B-site ordered inverse spinel Fe2NiO4 in P4122, temperature: 300 | DFT-HSE06 (remark: without scattering by spins) | lattice thermal conductivity along the most conductive direction at 300 K from the Boltzmann transport equation with HSE06: 26.32 W/mK | κL,avg (300 K, isotopically pure, BTE, HSE06): 25.37 W/mK | lattice thermal conductivity along the a axis at 300 K from the Boltzmann transport equation with HSE06: 24.59 W/mK | HSE06 phonon thermal conductivity in the b direction at 300 K from Boltzmann transport theory: 24.59 W/mK | HSE06 lattice thermal conductivity κ_lat in the c direction at 300 K from the phonon Boltzmann equation: 26.32 W/mK [expt.: Fe2NiO4 (Fd-3m): thermal conductivity 12.3 W/(m K) (polycrystal, 93.3% dense, 300 K, laser flash diffusivity); Fe2NiO4 (inverse spinel, Fd-3m): thermal conductivity 3.8 W/(m K) (298 K, approximate value)]
Ni3Tb2B6 in Cmmm | DFT-r2SCAN | V/N: 11 Å^3/atom
TiCu4Te4 in I-42m | DFT-HSE06 | computed band gap: 1.6 eV
SrGeB2O6 in R-3 | the Bethe-Salpeter equation (on r2SCAN's bands) | BSE-calculated electron–hole binding energy of the lowest-lying spin-singlet exciton: 1.232 eV | energy of the first bright exciton relative to the lowest singlet exciton: 158 meV | E(first non-dark singlet) − E(S1): 158 meV | total oscillator strength f_tot of the first bright exciton: 2.40 per nm³ | oscillator strength of the first bright exciton along its strongest polarization direction: 3.6 per nm³ | E(S1) − E(T1): 251.7 meV